Calculated properties

LDA gives the Li-Zn compound Li₃Zn (No. 194) a computed bandgap of 0.00 eV.
r2SCAN predicts that beryllium zinc selenide (BeZnSe₂) (No. 115) (+1% uniaxial strain along [001]) has a computed bandgap of 2.98 eV.
AM05 predicts that the Sc-Ni-Cu compound Sc₃NiCu₂ (No. 123) has a computed bandgap of 0.00 eV.
HSE06 gives TiRhGe (P-62m) a computed bandgap of 0.00 eV.
vdW-DF3-opt2 gives SnIn₂S₂Te₂ (No. 160) a computed bandgap of 0.00 eV.
HSEsol predicts that ordered Zr₀.₂₅Hf₀.₇₅N (No. 139) (on the lattice of ZrTi3N4) has a computed bandgap of 0.00 eV.
r2SCAN predicts that lithium cadmium gallium sulfide (LiCd₂GaS₄) (No. 121) (+3% biaxial strain in the (001) plane) has a computed bandgap of 2.46 eV.
HSE06 predicts that GaWCN (No. 156) (on the lattice of AlWCN) has a computed bandgap of 0.00 eV.
HSE06 gives AgCuCdSnSeS₃ (No. 1) (+3% biaxial strain in the (010) plane, other dimensions held) a computed bandgap of 1.03 eV.
As measured, SiO2 (P3221) has an optical gap of 8.5 eV (the onset of absorption, not the exciton's peak, at 80 K, by optical absorption, on a single crystal). LDA predicts that coesite (silica) (No. 15) (-1.2% biaxial strain in the (100) plane) has a computed bandgap of 5.76 eV.
HSE06+D3 predicts that Ga4Te2SeS (R3m) has a computed bandgap of 1.39 eV.
HSE06 predicts that the Mo-W-Ru-Ni compound Mo₂WRu₃Ni₆ (No. 12) (-3.6% biaxial strain in the (001) plane) has a computed bandgap of 0.00 eV.